Computed values

Q: What does PBE+U give for Li₆V₂O₇ (#12)?
A: The cell parameter a is 9.802 Å, the length of lattice vector b is 5.848 Å, the lattice parameter c is 5.032 Å and the conventional unit-cell parameter β is 109.3 °.

In experiments on unstrained Lu2Zn17 (R-3m), a = 8.922, c = 13.102 Å (diffraction).
Task: estimate the DFT-PBEsol result for Lu₂Zn₁₇ (#166) (+1.6% biaxial strain in the (0001) plane).
Answer: cell parameter a 8.890 Å, lattice parameter c 12.72 Å, mass density 8.362 g/cm^3, average distance from each atom to its closest neighbor 2.574 Å, shortest Zn nearest-neighbour distance 2.515 Å and longest center-to-vertex distance in the Zn coordination polyhedron 3.132 Å

Task: estimate the DFT-PBEsol result for PdNiSi2 (Pmc21) (-2.4% uniaxial strain along [100]).
Answer: cell parameter a 3.295 Å, length of lattice vector b 5.910 Å, lattice parameter c 5.391 Å, mass density 7.002 g/cm^3, average distance from each atom to its closest neighbor 2.327 Å and shortest Si nearest-neighbour distance 2.301 Å

Task: estimate the DFT-PBE result for MgZnO₂ (#160).
Answer: cell parameter a 3.270 Å, lattice parameter c 15.91 Å, mass density 4.114 g/cm^3, average distance from each atom to its closest neighbor 1.991 Å, shortest Mg nearest-neighbour distance 1.985 Å and longest center-to-vertex distance in the Mg coordination polyhedron 1.992 Å

Q: What does DFT-PBE give for zinc-blende SnGe (at 6 GPa)?
A: The cell parameter a is 6.001 Å, the mass density is 5.882 g/cm^3, the average distance from each atom to its closest neighbor is 2.598 Å, the shortest Sn nearest-neighbour distance is 2.598 Å, the longest center-to-vertex distance in the Sn coordination polyhedron is 2.598 Å and the (V − V_0)/V_0 is -9.797 %.

Q: What does DFT (r2SCAN) give for SrSnPb₂ (#123)?
A: The cell parameter a is 4.956 Å, the lattice parameter c is 4.965 Å, the mass density is 8.451 g/cm^3, the average distance from each atom to its closest neighbor is 3.505 Å, the shortest Pb nearest-neighbour distance is 3.505 Å and the longest center-to-vertex distance in the Pb coordination polyhedron is 3.508 Å.

Q: What does DFT-PBE give for W₅GeSi₉ (#42) (-0.8% uniaxial strain along [010])?
A: The cell parameter a is 4.589 Å, the length of lattice vector b is 22.74 Å, the lattice parameter c is 7.918 Å, the mass density is 10.01 g/cm^3, the average distance from each atom to its closest neighbor is 2.607 Å and the shortest W nearest-neighbour distance is 2.594 Å.

Q: What does DFT-PBEsol give for Pb₃ZrTi₂O₉ (#99) (-2% biaxial strain in the (001) plane)?
A: The cell parameter a is 3.874 Å, the lattice parameter c is 13.23 Å, the mass density is 7.965 g/cm^3, the average distance from each atom to its closest neighbor is 2.026 Å, the shortest Zr nearest-neighbour distance is 1.957 Å and the longest center-to-vertex distance in the Zr coordination polyhedron is 2.036 Å.

Task: estimate the PBE+U result for SrMn3Ni4O12 (Im-3).
Answer: cell parameter a 7.413 Å

Task: estimate the DFT-PBEsol result for Sb2B3N5 (R3m).
Answer: cell parameter a 2.838 Å, lattice parameter c 40.61 Å, mass density 6.084 g/cm^3, average distance from each atom to its closest neighbor 1.723 Å, shortest B nearest-neighbour distance 1.500 Å and longest center-to-vertex distance in the B coordination polyhedron 1.716 Å

Q: What does DFT-PBEsol give for Cs₂AgCoF₆ (#225)?
A: The cell parameter a is 8.666 Å, the mass density is 5.578 g/cm^3 and the average distance from each atom to its closest neighbor is 2.216 Å.

Task: estimate the rev-vdW-DF2 result for In₄C₂Ge (#160).
Answer: cell parameter a 3.579 Å, lattice parameter c 39.42 Å, mass density 6.331 g/cm^3, average distance from each atom to its closest neighbor 2.439 Å, shortest C nearest-neighbour distance 2.148 Å and longest center-to-vertex distance in the C coordination polyhedron 2.409 Å

Task: estimate the DFT-PBE result for Sc₃Fe₂CoSn₃ (#189).
Answer: cell parameter a 7.339 Å and lattice parameter c 3.489 Å

Task: estimate the DFT-PBEsol result for Cu₄OCl₂ (#139) (at 3 GPa).
Answer: cell parameter a 3.743 Å, lattice parameter c 13.76 Å, mass density 5.877 g/cm^3, average distance from each atom to its closest neighbor 2.087 Å, shortest O nearest-neighbour distance 1.871 Å and longest center-to-vertex distance in the O coordination polyhedron 1.871 Å

Experimentally, CsPbBr3 (cubic perovskite, Pm-3m) at ambient pressure has a = 5.874 Å. Experimentally, CsPbBr3 (orthorhombic, Pnma) at ambient pressure has a density of 4.86 g/cm³.
Task: estimate the DFT-PBE result for cubic cesium lead bromide (#221) (at 0.5 GPa).
Answer: cell parameter a 5.951 Å, mass density 4.568 g/cm^3 and average distance from each atom to its closest neighbor 3.222 Å

Task: estimate the DFT-PBE result for W₂MoGeSi₅ (#8) (-2% uniaxial strain along [010]).
Answer: cell parameter a 12.18 Å, length of lattice vector b 4.500 Å, lattice parameter c 4.597 Å, mass density 9.082 g/cm^3, average distance from each atom to its closest neighbor 2.601 Å and shortest Mo nearest-neighbour distance 2.595 Å